DFT results

Within AM05, the (0 1 0) face of YTaN2O (space group Pmc21) (6.1 Å film) is found to have a CBM depth below vacuum of 3.52 eV.

Within MACE-MPA-0 (machine-learned potential), Pt3Al (space group Pm-3m) is found to have a V/N of 15.1 Å³ per atom.

A sheet of ordered HfS0.5Se1.5 (space group P2/m) (1 layer) was studied in r2SCAN+D3(BJ), where its CBM depth below vacuum equals 5.01 eV.

The (1 1 0) face of Tl2Cu2GeTe4 (space group Fmm2) (16.5 Å film) was studied in r²SCAN, where its CBM depth below vacuum equals 4.39 eV.

Within r²SCAN, the (100) surface of MgNb2Ir2 (space group P4/mbm) (15.3 Å film) is found to have a specific surface energy of 2.63 J/m2.

Within vdW-DF3-opt2, the (010) surface of Ga2Al3As5 (space group Cm) (4.0 Å film) is found to have a CBM depth below vacuum of 3.85 eV.

HfTa3Si2 (space group Fmm2) was studied in PBEsol (remark: without LO-TO splitting), where its highest-frequency Γ mode without LO–TO splitting equals 419 cm-1.

A neutral Zr antisite on the Ga site in Zr4CoGa (space group P4/mcc) (24-atom cell) was studied in PBEsol, where its density of electronic states g(E) within roughly 0.4 eV on either side of the Fermi level equals 1.186 states/eV per atom.

Within r2SCAN+SOC, Hf2Ge (space group I4/mcm) is found to have a density of electronic states g(E) within roughly 0.4 eV on either side of the Fermi level of 0.417 states/eV per atom.

As measured, ErMnO3 (P63cm) has a volume of 12.32 Å³/atom (293 K, diffraction). Within PET-OMat-S (machine-learned potential), orthorhombic ErMnO3 is found to have a V/N of 11.5 Å³ per atom.

The (11-20) surface of HgP2 (space group Cm) (8.3 Å film) was studied in HSE06 (remark: doubtful), where its work function equals 4.65 eV.

Within HSE06, a neutral vacant Ca site in CaYZn4 (space group Immm) (24-atom cell) is found to have a density of electronic states g(E) within roughly 0.4 eV on either side of the Fermi level of 0.535 states/eV per atom.

The (1 1 0) face of ZrNiCuAl (space group F-43m) (4.3 Å film) was studied in PBEsol, where its specific surface energy equals 1.90 J/m2.

Within LDA, Si substituting for O (5-fold site) in Cd2SnO4 (space group Pbam) (1 in 16) (remark: doubtful: the moment doesn't fit the electron count, so bands are partly filled on this k-mesh) is found to have a net spin magnetization integrated over the cell of 0.909 Bohr magnetons and a maximum spin magnetic moment on a single atom of 0.146 Bohr magnetons.

Within PET-OMat-S+D3(BJ) (machine-learned potential), a neutral Li vacancy in Cs2Na3LiAs2 (space group Pm) (32-atom cell, from the pure elements) is found to have an E_form of 0.86 eV.

Within PBEsol, a neutral Pd vacancy (site 1 of 3) in Pt3Pd5 (space group R-3m) (32-atom cell, Pt-rich) is found to have an E_form of 1.17 eV.